Computed values

formula & space group & case & method & remark & result & experimental value \\
\hline
ordered Sn0.5Ge0.25Si0.25 & No. 6 & - & DFT-r2SCAN & - & DOS near EF (about ±0.4 eV) 0.062 states/eV per atom & - \\
Ta3S5 & No. 1 & S-site Cl (site 10 of 10), 10% Cl doping & DFT-r2SCAN & - & a-axis length 5.759 Å; cell length b 7.306 Å; c lattice constant 7.955 Å; avg. dopant–NN distance (3 neighbors) 2.541 Å; change in cell volume per atom 1.788 % & - \\
Mo2Ta & No. 123 & - & DFT-PBEsol & - & ΔHf -0.15 eV per atom & - \\
ordered K0.4Li0.6Br & No. 12 & neutral Br monovacancy (site 3 of 3), 30-atom supercell, referenced to the pure elements & DFT-PBEsol & doubtful: the cell's symmetry or starting geometry may have kept it from a lower structure & defect formation enthalpy ΔHf 4.27 eV & - \\
C15 Co2Ti & No. 227 & Ti-site K, substituted fraction x = 1/8 & SevenNet-l3i5 (machine-learned potential) & - & energy of substitution 4.32 eV & - \\
Mo5Ir4Ni & P4/mmm & - & DFT-PBEsol & - & C33 495.4 GPa; C44 220.1 GPa; ν (Hill average) 0.270; aggregate compressional wave velocity VP 6.018 km/s; transverse acoustic velocity vT in polycrystalline form 3.380 km/s; θD from elastic constants 462.4 K & - \\
TaHfSe2Te2 & No. 8 & two-dimensional crystal, 2L & DFT-r2SCAN & - & DOS near EF (about ±0.2 eV) 0.454 states/eV per atom & - \\
AuScO3 & No. 65 & - & DFT-r2SCAN & - & a-axis length 8.069 Å; cell length b 10.09 Å; c lattice constant 3.160 Å & - \\
InZn2PN4 & No. 31 & - & DFT (LDA) & - & calculated max. energy gap near EF 1.491 eV; calculated HOMO-LUMO energy gap ΔEHL 1.491 eV & - \\
NiPt5GeSi2 & No. 5 & neutral Pt-on-Ge antisite, 36-atom supercell, referenced to the pure elements & DFT-HSE06 & doubtful: it includes the strain energy of another functional's geometry & defect formation enthalpy ΔHf 2.12 eV & - \\
Zn2Ag5Ba & No. 71 & (010) surface, 7.6 Å thick film & DFT-PBEsol & - & work function 3.71 eV & - \\
Zn3AgBa2 & No. 69 & - & mBEEF & - & DOS near EF (about ±0.4 eV) 0.712 states/eV per atom & - \\
NiNb & No. 123 & (110) surface, 7.6 Å thick film & DFT-HSE06 & doubtful: it includes the strain energy of another functional's geometry & surface energy per unit area 2.42 J/m² & - \\
TaY6O12 & No. 148 & - & HSE12s & - & DOS near EF (about ±0.4 eV) 0.447 states/eV per atom & - \\
AuCu3 & I4/mmm & - & DFT-PBEsol & - & calculated VBM–CBM gap 0.00 eV & AuCu3 (phase not stated): band gap = 0 eV (metallic, no gap) \\
ordered Ga1.5Al0.5NAs & No. 1 & - & DFT-PBEsol & doubtful: it relaxed to a cell whose proportions differ from the given one's by over 8% & DOS near EF (about ±0.4 eV) 0.105 states/eV per atom & - \\
Be2MgSe3 & No. 9 & (010) surface, 11.5 Å thick film & DFT-HSE06 & - & calculated Eg (direct) 3.808 eV & - \\
BaH2TeO2F4 & No. 31 & (100) surface, 16.4 Å thick film & HISS & - & calculated VBM–CBM gap 7.08 eV & bulk BaH2TeO2F4 (Pmn21): optical gap = 5.9 eV \\
GaYF6 & No. 225 & neutral Y monovacancy, 32-atom host supercell & DFT (LDA) & - & total magnetization of the cell 3 Bohr magnetons; max. atomic spin moment ms 0.301 Bohr magnetons & - \\
SnAu5Y6 & No. 65 & (010) surface, 15.2 Å thick film & vdW-DF2 & doubtful: it includes the strain energy of another functional's geometry & surface energy per unit area 0.80 J/m² & - \\
Pd13Pt2 & No. 2 & neutral Pd monovacancy (site 1 of 7), 30-atom host supercell & DFT-r2SCAN & - & average nearest-neighbor outward relaxation at the defect site -0.047 Å; maximum host-atom displacement 0.074 Å & - \\
ordered Cs0.5K0.25Rb0.25CaBi & No. 107 & - & DFT (LDA) & - & enthalpy of mixing ΔH_mix from the P4mm end members CsRbCa2Bi2 and CsKCa2Bi2 0.092 meV atom⁻¹; Hill-averaged shear modulus GH 8.95 GPa; Young's modulus (Voigt–Reuss–Hill average) 23.29 GPa; highest Γ-point phonon frequency of the simulation cell 221.4 1/cm; ν (Hill average) 0.302; aggregate compressional wave velocity VP 2.582 km/s & - \\
Al3Mo2V2 & No. 166 & Mo-site Ta, substituted fraction x = 1/8 & DFT-HSE06 & - & energy of substitution 0.58 eV & - \\
Al6RhBa & No. 123 & - & DFT-HSE06 & - & DOS near EF (about ±0.4 eV) 0.307 states/eV per atom & - \\
Al12Mn & No. 204 & Al-site Au, 4.17% Au doping & SCAN+rVV10 & - & DOS near EF (about ±0.4 eV) 0.318 states/eV per atom & - \\
HfSe3 & P21/m & sheet, 1 layer & mBEEF & - & ionisation energy 5.79 eV & - \\
CuBaAs & No. 109 & (110) surface, 7.8 Å thick film & HISS & - & ionisation energy 3.87 eV & - \\
Nb2V4MoMn & Cmmm & - & DFT-r2SCAN & - & avg. distance from V to its 14 NNs 2.830 Å & - \\
W4Mo5 & I4/mmm & Cr substituting for W, 1 in 12 & DFT-r2SCAN & - & DOS near EF (about ±0.4 eV) 0.561 states/eV per atom & - \\
ordered Cd0.8Hg0.2S0.8Se0.2 & No. 44 & - & r2SCAN+SOC & doubtful: it includes the strain energy of another functional's geometry & ΔHf -0.70 eV per atom & - \\
CaSb2F12 & - & neutral F monovacancy (site 5 of 6) in a sheet, 30-atom host supercell & DFT-PBEsol & - & thickness between the outermost atoms 7.509 Å; average nearest-neighbor outward relaxation at the defect site -0.097 Å; maximum host-atom displacement 0.181 Å & - \\
Mg5Cu & P-62m & - & DFT (LDA) & - & DOS near EF (about ±0.2 eV) 0.256 states/eV per atom & - \\